Computed values

Crystal & Symmetry & Case & measured & Method & Vacuum work function [eV] \\
\hline
half-Heusler VFeSb (1 1 0) surface & - & - & - & r2SCAN meta-GGA & 4.51 \\
Ga2 Mg1 Sc2 (3 1 0) surface & #127 & - & - & r2SCAN meta-GGA & 3.89 \\
H2 In1 Pr2 (1 0 5) surface & #139 & - & - & r2SCAN meta-GGA & 3.22 \\
Co3 Fe2 (1 1 0) surface & #139 & - & - & r2SCAN meta-GGA & 4.89 \\
Ti8 W7 (1 0 0) surface & #136 & - & - & r2SCAN meta-GGA & 3.65 \\
Ge2 La1 Pt1 (0 0 1) surface & #63 & - & - & r2SCAN meta-GGA & 3.85 \\
WFeB & Pnma & (103) surface & - & r2SCAN meta-GGA & 4.54 \\
L21 Cu2HfAl (2 2 1) surface & - & - & - & r2SCAN meta-GGA & 3.86 \\
Ca3 Hg1 (1 1 0) surface & #62 & - & - & r2SCAN meta-GGA & 2.99 \\
body-centered cubic V (3 2 1) surface & - & - & V (Im-3m): work function = 4.3 eV & r2SCAN meta-GGA & 4.21 \\
Al3 Cu2 (01-12) surface & #164 & - & - & r2SCAN meta-GGA & 4.59 \\
TiW & Cmmm & (010) surface & - & r2SCAN meta-GGA & 4.38 \\